Formula; Space group; System; measured; Theory; Remark; Calculated smallest direct gap [eV]
rhombohedral K₂Sn₂O₃; No. 166; -; -; GW (G₀W₀@PBE); -; 2.003
ZnSnO₃; No. 12; -; ZnSnO3 (R-3): band gap 3.7 eV (powder, optical absorption); HSE06@PBE; -; 2.368
ordered In₀.₄Ga₀.₆As; No. 160; +3% equibiaxial strain in (0001), other strain components zero; In0.4Ga0.6As (alloy, F-43m): band gap 0.9 eV (polycrystal, direct, n-type, extrapolated to 0 K, optical absorption); r²SCAN; doubtful: the gap is so narrow that the bands may be crossed or inverted; 0.134
Y₂Sc₂AlN₅; No. 8; -; -; PBEsol; -; 0.821
ordered KCl₀.₅Br₀.₅; No. 166; +3% [112̄0] uniaxial strain; -; GW (G₀W₀@PBE); -; 7.164
ordered InP₀.₅As₀.₅; No. 115; external pressure of 4 GPa; -; HSEsol; -; 0.931
Sn2ZrPtS4Se4; -; sheet, +3% uniaxial strain in its plane, at right angles to a shortest lattice vector, other dimensions held; -; r²SCAN; -; 0.886
ordered NaTa₀.₅Nb₀.₅O₃; No. 123; -; -; r²SCAN; -; 2.498
rutile-type FeF₂; -; shear strain of +3.38% between the [110] and [001] directions; -; r²SCAN+rVV10; -; 1.259
sulvanite-type Cu₃TaSe₄; -; under uniaxial strain of +2.4% in the [111] direction, other dimensions fixed; -; PBE0; -; 3.745
Ba2H3NO6; P-62m; +3.6% biaxial strain in the (0001) plane, other dimensions held; -; HSE06@PBE; -; 4.875
ordered In₀.₂₅Ga₀.₅Al₀.₂₅P; No. 6; +2% [001] uniaxial strain; -; HSE06@PBE; -; 1.893
yavapaiite-type BaSnP₂O₈; -; -4.5% [010] uniaxial strain; unstrained BaSnP2O8 (C2/m): optical gap 3.65 eV (UV absorption edge, UV-Vis absorption); HSE06; -; 5.716
tetragonal PbTiO₃; -; -; -; WC; -; 2.195
Li₂SeO₃; No. 9; -; -; HSE06@PBE; -; 5.358
ordered Hf₀.₅Zr₀.₅Cl₄; No. 3; external pressure of 8 GPa; -; PBE+rVV10L; -; 2.992
Li₂Sr₆SbAsO₁₂; No. 148; +1.6% equibiaxial strain in (112̄0), other strain components zero; -; HSE06@PBE; -; 4.964
GaF₃; No. 167; -; band gap 9.8 eV; PBEsol; -; 4.661
α-NaOH; Cmcm; -; -; HSE06@PBE; -; 4.576
ordered In₀.₇₅Al₀.₁₂₅Ga₀.₁₂₅Te; No. 38; -; -; HSE06@PBE; -; 0.605
Ca₃PbSe₄; No. 47; -; -; SCAN; -; 2.255
ordered In₀.₂₅Ga₀.₇₅N; No. 156; -; In0.25Ga0.75N (alloy, wurtzite, P63mc): band gap 2.71 eV (film, spectroscopic ellipsometry); GW (G₀W₀@PBE); -; 1.245
cubic perovskite SrTiO₃; -; (110)-plane biaxial strain: -3.6%; unstrained SrTiO3 (cubic perovskite, Pm-3m): smallest direct gap 3.75 eV; PBE; -; 1.962
GeSi5N8; R-3m; -3% biaxial strain in the (0001) plane, other dimensions held; -; SCAN; -; 3.294
spinel Na₂WO₄; -; -; -; PBE; -; 4.964
AlTaO4; Pnc2; -; -; r²SCAN; -; 4.372
Al2B2N3P; P3m1; -; -; PBEsol; -; 1.222
3R-MoS₂; No. 160; +1% equibiaxial strain in (0001), other strain components zero; -; r²SCAN; -; 1.777
ScInAlN3; P3m1; -; -; GW (G₀W₀@LDA); -; 3.534
Mg2Zn3Te5; Imm2; -; -; PBE; -; 1.325
SnPbSiO₆; No. 3; -; -; LDA; -; 1.682
Li₂NbBiO₆; No. 146; (0001)-plane biaxial strain: -1%; -; PBE0@PBE; -; 3.746